Simulation summary

We ran PBE on the (010) surface plane of Nb3AsP2 [Imm2, orthorhombic] (10.1-Å-thick slab) and found that its mean nearest-neighbor separation is 2.497 Å, its vertical distance between the film's topmost and bottommost nuclei is 8.865 Å and its smallest interatomic separation is 2.401 Å. We ran PBE+D3(BJ) on an ultrathin sheet of arsenic triselenide (As2Se3) [P2_1/c, monoclinic] (1 layer thick) and found that its conduction-band effective mass is 0.95 m₀. We ran HSE06@PBE on the (10-10) surface plane of wurtzite magnesium telluride [P6_3mc, hexagonal] (11.9-Å-thick slab) and found that its IP is 6.27 eV. We ran LDA on a sheet of PdTa2S3Se3 [Cm] (1 layer) and found that its calculated band gap is 0.00 eV. When Pt2Si3 [P6_3/mmc, hexagonal] is calculated with PBE, the calculated band gap is 0.00 eV. When the (100) surface of In4GaAs5 [Imm2] (8.6 Å film) is calculated with HSE06+D3(BJ)-ATM, the IP is 5.33 eV. When TaSiC2 [P63mc] is calculated with PBE, the average DOS within approximately ±0.2 eV of the Fermi level is 0.368 states/eV per atom. We ran PBE on the (11-20) surface plane of CoAg [P-6m2, hexagonal] (6.8-Å-thick slab) and found that its spin polarisation in the vicinity of the Fermi level is -66.39 % and its largest atomic spin magnetic moment is 1.810 μB. When the (11-20) surface plane of molybdenum phosphide (MoP) [P-6m2, hexagonal] (4.8-Å-thick slab) is calculated with SevenNet-0 (machine-learned potential), the E_surf is 1.54 J/m². We ran PBEsol on a neutral H interstitial in Pd2Si [P31m] (27-atom cell, Si-rich) and found that its energy of formation is 0.56 eV. We ran LDA on a neutral vacancy on the oxygen sublattice (v_O) (site 6 of 8) in Ti3VO8 [Pm, monoclinic] (24-atom supercell, elemental reference states) (remark: doubtful: it includes the strain energy of another functional's geometry) and found that its energy of formation is 6.22 eV. When the (100) surface plane of GaAl2Sb3 [Imm2, orthorhombic] (6.5-Å-thick slab) is calculated with PBEsol, the mean nearest-neighbor separation is 2.659 Å, the vertical distance between the film's topmost and bottommost nuclei is 4.901 Å and the smallest interatomic separation is 2.642 Å. We ran AM05 on iron replacing cobalt (Fe_Co) in CoNiGe2 [Pmc2_1, orthorhombic] (doped with 25% iron, biaxially strained by +2% in the ordered crystal's own (100) plane) and found that its average DOS within approximately ±0.4 eV of the Fermi level is 0.504 states/eV per atom, its spin polarisation in the vicinity of the Fermi level is -14.89 %, its total spin magnetic moment of the cell is 1.194 μB and its largest atomic spin magnetic moment is 0.992 μB. When the (001) surface plane of cesium triiodide (CsI3) [Pnma, orthorhombic] (15.7-Å-thick slab) is calculated with HSE06, the calculated smallest valence-to-conduction band gap at the same k-point is 2.831 eV. In experiments on bulk CsI3 (Pnma), the band gap is 1.79 eV (single crystal). When a neutral vacancy on the germanium sublattice (V_Ge) (site 8 of 9) in ordered Sn0.25Ge0.75 [Cm, monoclinic] (cell size N_atoms = 24) is calculated with r²SCAN, the average DOS within approximately ±0.4 eV of the Fermi level is 0.230 states/eV per atom. When rock-salt indium nitride is calculated with PBE+D3, the calculated band gap is 0.00 eV. Experimentally, InN (P63mc) has a band gap of 0.7 eV (300 K, direct). When ScNi6C2S2 [Pm, monoclinic] is calculated with PBEsol, the average DOS within approximately ±0.4 eV of the Fermi level is 0.548 states/eV per atom. When bismuth replacing magnesium (Bi_Mg) in MgGaAlO4 [Imma, orthorhombic] (1 out of 4) is calculated with PBEsol (remark: doubtful: it includes the strain energy of another functional's geometry), the energy of substitution is 7.11 eV. We ran r2SCAN+D3(BJ) on an ultrathin sheet of ordered Hf0.5Ti0.5SeTe [Pm, monoclinic] (1 layer thick) and found that its energy of cleavage is 0.37 J/m². We ran PBE on Ta2VC3 [Immm, orthorhombic] and found that its average DOS within approximately ±0.2 eV of the Fermi level is 0.429 states/eV per atom. When neutral antisite silicon on the tungsten sublattice (Si_W) in ordered W0.5Mo0.5Ge0.5Si1.5 [P4mm, tetragonal] (24-atom supercell, elemental reference states) is calculated with PW91 (remark: doubtful: it includes the strain energy of another functional's geometry), the energy of formation is 4.76 eV. When As substituting for S (site 4 of 4) in Mo3ReS8 [Pmm2] (1 in 16) is calculated with GFN1-xTB (tight binding) (remark: doubtful: it relaxed to a cell whose proportions differ from the given one's by over 8%), the average DOS within approximately ±0.4 eV of the Fermi level is 0.344 states/eV per atom. When BaHfS3 [I4/mcm] is calculated with PBE, the calculated largest eigenvalue gap in the neighborhood of the Fermi level is 1.248 eV and the calculated occupied-unoccupied gap is 1.248 eV. We ran PBEsol+U on a neutral vacancy on the aluminum sublattice (v_Al) (site 1 of 2) in Al2TaVO8 [Cm, monoclinic] (cell size N_atoms = 36) and found that its total spin magnetic moment of the cell is 1 μB. When RuNiSi2 [Pmn21] is calculated with PBE, the volume per atom is 13.0 Å3/atom. We ran PBEsol on rhombohedral perovskite lanthanum gallate and found that its a is 5.528 Å and its lattice constant c is 13.28 Å. Measurements on it find a = 5.543, c = 13.437 Å (trigonal). When the (001) surface of YSc4N5 [I4/m] (6.8 Å film) is calculated with MACE-MPA-0 (machine-learned potential), the E_surf is 1.23 J/m². When spinel CuCr2Se4 is calculated with PBE, the a is 10.41 Å, the ρ is 5.697 g/cm3, the mean nearest-neighbor separation is 2.431 Å and the mean Cu–neighbor distance (4 nearest neighbors) is 2.394 Å. Measurements on it find a = 10.365 Å (spinel) and a density of 5.818 g/cm³ (spinel, ceramic, X-ray density). When the (10-10) surface plane of W2AlN [P6_3/mmc, hexagonal] (4.9-Å-thick slab) is calculated with PBEsol, the average DOS within approximately ±0.2 eV of the Fermi level is 0.774 states/eV per atom. When zirconium replacing tantalum (Zr_Ta) in YTaC2 [R-3m, rhombohedral] (1 out of 7) is calculated with LDA, the energy of substitution is 0.20 eV. We ran r²SCAN on HfMoCN [P3m1, trigonal] and found that its a is 2.991 Å and its lattice constant c is 5.762 Å. When cadmium replacing aluminum (Cd_Al) (next to 3 As and 1 Bi) in Ga2Al2As3Bi [Pm, monoclinic] (25% Cd doping) is calculated with PBE, the a is 7.423 Å, the lattice parameter b is 4.169 Å, the lattice constant c is 7.314 Å, the average nearest-neighbor distance at the 4-coordinate dopant site is 2.659 Å and the relative variation of the volume per atom is 1.881 %.